First-principles data

## AlIn$_5$P$_3$As$_3$ in Pm, monoclinic
PBE0 results
remark: doubtful: it includes the strain energy of another functional's geometry
energy of mixing ΔE$_{mix}$ (reference states: In$_2$PAs and Al$_2$PAs, both in space group Pm): 7.669 meV atom⁻¹

## GaAl$_2$Sb$_3$, (11-20) film, ~9 Å slab cut parallel to {110} of the cubic parent structure, with Bi occupying the outermost Sb sites
DFT (PBEsol) results
mean nearest-neighbour (NN) spacing: 2.670 angstrom
vertical height h between the lowest and highest atoms: 7.395 angstrom
distance from a substituted site to the nearest host atom in the film: 2.704 angstrom

## (11-20)-oriented CdZnSe$_2$ surface in R3m, rhombohedral, film thickness 8.4 Å
DFT (PBE) results
mean nearest-neighbour (NN) spacing: 2.490 angstrom
slab thickness between the outermost nuclei: 7.016 angstrom
smallest interatomic separation: 2.420 angstrom

## NbTi$_3$O$_8$ in P2/m, monoclinic, neutral O vacancy defect (VO) (site 3 of 4), relative to the pure elements, supercell of 24 atoms
DFT-LDA results
remark: doubtful: it includes the strain energy of another functional's geometry
defect formation energy: 6.1 eV

## (11-20)-oriented MgZnO$_2$ surface in P3m1, trigonal, film thickness 8.2 Å
hybrid DFT (HSE06) results
theoretical minimum direct band gap: 3.802 eV
experimental value: MgZnO2 (alloy, P63mc): band gap = 4.5 eV (film)

## (100)-oriented SnSi surface in I-4m2, tetragonal, film thickness 16.1 Å
DFT (PBE) results
γ$_{surf}$: 0.6 J/m²

## Ti$_2$CN in R-3m, rhombohedral
DFT (r2SCAN) results
density of states within about 0.4 eV of the Fermi energy: 0.317 states/eV per atom

## Bi2Sb2Se3Te3 in Pm
PET-OMat-S+D3(BJ) (machine-learned potential) results
mean atomic volume: 30 A^3/atom

## Al2AsP in P-4m2
LAK results
theoretical band gap: 2.0 eV

## InAu$_3$O$_2$ in Pmma, orthorhombic
DFT (PBE) results
density of states within about 0.4 eV of the Fermi energy: 0.182 states/eV per atom

## (100)-oriented NiSi surface in Pmmn, orthorhombic, film thickness 8.8 Å
r2SCAN+rVV10 results
density of states within about 0.2 eV of the Fermi energy: 0.360 states/eV per atom

## PtPd2 in I4/mmm
MACE-MPA-0 (machine-learned potential) results
ΔH$_f$: 0.0 eV atom⁻¹

## Cd$_2$AsP$_3$ in C2, monoclinic, Cd-site In (InCd), 1 out of 8
AM05 results
theoretical largest energy gap near the Fermi level: 0.342 eV
theoretical HOMO-LUMO gap: 0.000 eV

## ordered InTe0.25Se0.25S0.5 in No. 6, ultrathin sheet, layer number N = 1
r2SCAN+D3(BJ) results
reciprocal of the direction-averaged inverse hole effective mass: 0.281 m_e

## (111)-oriented Tl surface in Im-3m, cubic, film thickness 16.1 Å
DFT (PBE) results
mean nearest-neighbour (NN) spacing: 3.343 angstrom
slab thickness between the outermost nuclei: 14.35 angstrom
smallest interatomic separation: 3.305 angstrom

## GeSc$_2$Te$_4$, Sc-site Pb (PbSc) in a sheet, 1 out of 8
DFT (PBE) results
remark: doubtful: it includes the strain energy of another functional's geometry
substitution energy: 2.7 eV